Simulation summary

When orthorhombic ordered MoS0.5Se1.5 in Pmn2_1, No. 31 (-2.4% biaxial strain in the (001) plane, other dimensions held) is calculated with GFN1-xTB (tight binding) (remark: doubtful: it relaxed to a cell whose proportions differ from the given one's by over 8%), the computed Eg is 1.12 eV. When tetragonal Ru2Cu3 in I4/mmm, No. 139 (on the lattice of Ru2Al3) is calculated with PBE, the computed Eg is 0.00 eV. We ran LDA on cubic Mn6AlSi in Pm-3, No. 200 (remark: doubtful: it includes the strain energy of another functional's geometry) and found that its ΔEf is -0.19 eV per atom. We ran PBE on orthorhombic La3NbO7 in Cmcm, No. 63 and found that its longest La bond length in the first coordination shell is 2.762 Å. When tetragonal AgCuSn in I4/mmm, No. 139 is calculated with PBE, the cell volume per atom is 19.0 Å³ per atom. We ran SevenNet-0 (machine-learned potential) on MgZnAsF in P3m1 (at 4 GPa) (remark: without LO-TO splitting) and found that its highest phonon wavenumber at q = 0 (without LO–TO splitting) is 297 cm^-1. We ran HSE06@PBE on beta-SiBr4 (+1.5% biaxial strain in the (100) plane, other dimensions held) and found that its computed Eg is 5.34 eV. We ran PBEsol on tetragonal TaVRu2 in P4/mmm, No. 123 (-2.25% biaxial strain in the (001) plane) and found that its electronic density of states near the Fermi level (within about 0.2 eV) is 0.835 states/eV per atom, its average electron speed at the Fermi level is 4.097 10⁵ m/s, its E_strain is 15.43 meV atom⁻¹ and its mean in-plane stress σ∥ (positive = tensile) is -8.150 GPa. When rhombohedral Sc2BiAlO6 in R3, No. 146 (on the lattice of Sc2InAlO6) is calculated with RPBE, the harmonic average of the effective mass of holes over crystal directions is 1.927 m₀. When orthorhombic ordered SrHf0.5Ti0.5O3 in Pmm2, No. 25 (+2.25% uniaxial strain along [100]) is calculated with revPBE (remark: doubtful), the harmonic average of the effective mass of holes over crystal directions is 1.387 m₀. We ran PET-OMAD-S (machine-learned potential) on trigonal YInGa2O6 in P-3m1, No. 164 (-1.5% biaxial strain in the (0001) plane) and found that its cell volume per atom is 11.8 Å³ per atom. When rhombohedral ZnGeN2 in R-3m, No. 166 is calculated with PBEsol, the computed Eg (direct) is 1.023 eV. When ZnGeN2 (Pna21) is measured, the band gap is 3.2 eV. We ran RPBE on tetragonal AgSn2 in I4/mmm, No. 139 and found that its computed Eg is 0.00 eV. When monoclinic ordered Sn0.25Ge0.75 in Cm, No. 8 is calculated with PBE, the computed Eg is 0.00 eV. When orthorhombic perovskite BaTiO3 (+3% biaxial strain in the (001) plane, other dimensions held) is calculated with GW (G0W0 from PBE), the computed Eg is 3.80 eV. In experiments on unstrained BaTiO3 (tetragonal, P4mm), the band gap is 3.2 eV (approximate). When rhombohedral ordered ZnS0.5Se0.5 in R3m, No. 160 is calculated with HSE06@PBE, the computed Eg is 2.38 eV. When trigonal WAlN2 in P3m1, No. 156 is calculated with r2SCAN+D3(BJ)-ATM, the ΔEf is -0.55 eV per atom. When rhombohedral NaLuS2 in R-3m, No. 166 (+3.6% shear strain between [1-100] and [11-20]) is calculated with LDA, the harmonic average of the effective mass of holes over crystal directions is 0.487 m₀, the E_strain is 3.951 meV atom⁻¹ and the shear stress τ is 1.732 GPa. We ran PBE on rhombohedral ordered MgTe0.25Se0.75 in R3m, No. 160 (-3% biaxial strain in the (0001) plane) and found that its CBM effective mass is 0.19 m₀. We ran PBE+D3(BJ) on InSe in P63/mmc and found that its ρ is 6.423 g cm⁻³, its mean nearest-neighbour distance is 2.934 Å, its lattice parameter a is 3.993 Å, its cell length c is 7.257 Å and its min. NN distance for In is 2.934 Å. Experimentally, InSe (phase not stated) has a density of 5.56 g/cm³. We ran LDA on rhombohedral Pb5C4Ge in R3m, No. 160 (at 1.5 GPa) and found that its lattice parameter a is 3.773 Å, its cell length c is 48.32 Å, its ρ is 9.673 g cm⁻³, its mean nearest-neighbour distance is 2.302 Å, its min. C–1NN distance is 2.237 Å and its longest C bond length in the first coordination shell is 2.302 Å. We ran HSE06 on CuBiNCl in R3m and found that its computed Eg (direct) is 1.514 eV. We ran HSE06@PBE on h-BN in P63/mmc (started as P63/mmc) and found that its computed Eg is 4.84 eV. In experiments on it, the band gap is 6.4 eV (hexagonal, approximate). When Sr2HfRuO6 in C2/m (+0.5% biaxial strain in the (100) plane) is calculated with MACE-MPA-0 (machine-learned potential), the E_strain is 0.643 meV atom⁻¹ and the mean in-plane stress σ∥ (positive = tensile) is 1.548 GPa. We ran HSE06 on Hf4N4SO in Cm and found that its computed Eg is 4.10 eV. When GeSi5 in I-4m2 (at 2 GPa) is calculated with Tersoff (force field), the cell volume per atom is 20.0 Å³ per atom. When trigonal PbZnSb4O12 in P-31m, No. 162 is calculated with vdW-DF-C09, the CBM effective mass is 0.32 m₀. We ran PBE+D3(BJ) on monoclinic HfNbSn2S8 in Cm, No. 8 (-0.5% biaxial strain in the (100) plane) and found that its electronic density of states near the Fermi level (within about 0.4 eV) is 0.214 states/eV per atom, its E_strain is 0.561 meV atom⁻¹ and its mean in-plane stress σ∥ (positive = tensile) is -0.697 GPa. When monoclinic Ti4HCl in P2/m, No. 10 is calculated with PBE, the electronic density of states near the Fermi level (within about 0.2 eV) is 0.947 states/eV per atom. We ran GW (G0W0 from PBEsol) on cubic BaBrI in F-43m, No. 216 (at 4 GPa) and found that its computed Eg (direct) is 5.753 eV. When BaBrI (Pnma) at ambient pressure is measured, the optical gap is 5.35 eV (exciton peak in VUV luminescence excitation spectrum). When ScFeF5 in Cmcm is calculated with r2SCAN, the total magnetic moment per atom is 0.00 μB per atom. When monoclinic PbGeBr4 in C2/m, No. 12 is calculated with PBE, the avg. 1NN shell distance (Br site) is 3.304 Å.